Computed values

Within GGA-PBEsol, As4N6O (Pnnm) is found to have a bulk modulus K of 92 GPa. Within TPSS, β-oxygen (O) (at 1 GPa) is found to have a largest on-site spin moment of 0.802 μB. Within GGA-PBEsol, CrPd2 (No. 11) is found to have a mean atomic volume of 14.0 A^3/atom. La2Ni2Ag (No. 65) was studied in PBEsol+DMFT, where its highest long-lived on-site d-electron moment in the paramagnetic (PM) phase equals 0.061 μB, its max. d-shell μ_inst equals 0.997 μB and its mass enhancement m*/m equals 1.139. Within GGA-PBEsol, TaCoNiTi (No. 216) is found to have a net magnetization of 0.17 μ_B/atom. FeAg12In3 (P4/mmm) was studied in mBEEF (remark: doubtful: it includes the strain energy of another functional's geometry), where its formation enthalpy equals 0.02 eV/atom. Ta2CrMn (Fm-3m) was studied in GGA-PBEsol, where its density of states N(E) averaged over approximately EF ± 0.2 eV equals 0.750 states/eV per atom, its mean Fermi velocity ⟨vF⟩ equals 4.023 10⁵ m/s, its isotropic shear modulus μ (Hill approximation) equals 100.2 GPa, its Young's modulus (Voigt–Reuss–Hill average) equals 265.0 GPa, its elastic stiffness c11 equals 450.0 GPa and its elastic stiffness c12 equals 147.2 GPa. Within PET-OMat-S (machine-learned potential), CaAuAl4Ge2 (No. 166) is found to have a lowest Γ-point phonon frequency excluding acoustic modes (imaginary reported as negative) of 48.44 1/cm. Within r²SCAN, ErZrBi (No. 129) (remark: doubtful) is found to have a density of states N(E) averaged over approximately EF ± 0.2 eV of 2.140 states/eV per atom. NaLaZr2O6 (No. 15) was studied in MACE-MPA-0 (machine-learned potential) (remark: without LO-TO splitting), where its top zone-centre optical mode equals 735 1/cm. Within rev-vdW-DF2, La5OsSe4 (I4/m) is found to have a calculated VBM–CBM gap of 0.00 eV. Se2S (No. 4) (at 2 GPa) was studied in DD-r²SCANH, where its calculated VBM–CBM gap equals 1.99 eV. Within optB88-vdW, W2GeSn3 (Cm) is found to have a density of states N(E) averaged over approximately EF ± 0.2 eV of 0.301 states/eV per atom. Ti3Se (Cmcm) was studied in GGA-PBEsol, where its formation enthalpy equals -0.71 eV/atom. PbGe2SSe2 (No. 44) (at 2 GPa) was studied in AK13, where its onset of the high-absorption region (α ≥ 10/μm) equals 1.496 eV, its reflectivity at 589 nm equals 47.65 %, its refractive index at a wavelength of 589 nm equals 4.817, its optical constant k at λ = 589 nm equals 1.724, its refractive index at a wavelength of 193 nm equals 0.892 and its optical constant k at λ = 193 nm equals 1.861. ScCu5Au4 (No. 12) was studied in SevenNet-0 (machine-learned potential), where its lowest Γ-point phonon frequency excluding acoustic modes (imaginary reported as negative) equals 42.21 1/cm. Li2PbGeSe4 (No. 121) was studied in mBEEF (remark: doubtful: it relaxed to a cell whose proportions differ from the given one's by over 8%), where its formation enthalpy equals -0.79 eV/atom. NiTe2 (nickel ditelluride) (No. 166) was studied in HSE, where its calculated VBM–CBM gap equals 0.00 eV. Experiment gives NiTe2 (P-3m1) a band gap of 0 eV (a metal, no gap). FeNb2S6 (No. 8) (-1.6% uniaxial strain along [010]) was studied in HSE06+D3 (remark: doubtful: two programs disagree under rVV10), where its directionally averaged hole effective mass (harmonic mean) equals 1.964 m0. Within r²SCAN, Rb2KNaCu2As2 (No. 6) is found to have a calculated direct gap Eg,dir of 1.403 eV. Pt2Ni3Al5 (No. 10) (+2.4% uniaxial strain along [001]) was studied in r²SCAN, where its longest Pt–neighbour distance in the first coordination sphere equals 3.089 Å and its strain averaged over the two transverse directions equals -0.941 %. NiTa2Br12 (No. 2) was studied in PBEsol+DMFT, where its highest long-lived on-site d-electron moment in the paramagnetic (PM) phase equals 1.869 μB and its max. d-shell μ_inst equals 1.909 μB. InBN2 (No. 160) was studied in optB88-vdW (remark: doubtful: the cell is unstable against strain in DFT), where its elastic stiffness c11 equals -388.9 GPa, its elastic stiffness c12 equals 718.7 GPa, its elastic stiffness c13 equals 102.3 GPa, its elastic stiffness c33 equals 486.0 GPa and its elastic stiffness c44 equals 39.23 GPa. Within optB86b-vdW, Pt2NiGe3 (No. 160) (remark: doubtful: it includes the strain energy of another functional's geometry) is found to have a formation enthalpy of -0.24 eV/atom. Ti3V2N4 (No. 12) (at 12 GPa) was studied in HISS, where its calculated VBM–CBM gap equals 0.00 eV. Within r²SCAN, SrCuAsF (No. 129) is found to have a density of states N(E) averaged over approximately EF ± 0.2 eV of 0.356 states/eV per atom. HfZrS3Se (Cm) was studied in HSE06+D3(BJ), where its calculated VBM–CBM gap equals 1.57 eV. LiScTaCoCu2Al3 (No. 6) was studied in DFT-LDA, where its density of states N(E) averaged over approximately EF ± 0.2 eV equals 0.725 states/eV per atom. V6PdPt (No. 200) was studied in HSE, where its calculated VBM–CBM gap equals 0.00 eV. C8H6BrN3O2 (No. 2) (+2.4% biaxial strain in the (001) plane) was studied in r²SCAN+D3(BJ), where its mean atomic volume equals 11.0 A^3/atom. In the lab, unstrained C8H6BrN3O2 (P-1) shows a volume of 11.27 Å³/atom (298 K, diffraction). Ba4C2N4Br2ICl (No. 1) was studied in DFT-LDA (remark: doubtful: it includes the strain energy of another functional's geometry), where its formation enthalpy equals -1.74 eV/atom. Within r²SCAN+D3(BJ), S (Pnnm) is found to have a mean atomic volume of 25.5 A^3/atom. Measurements on S (Pnnm) find a volume of 26.05 Å³/atom (diffraction).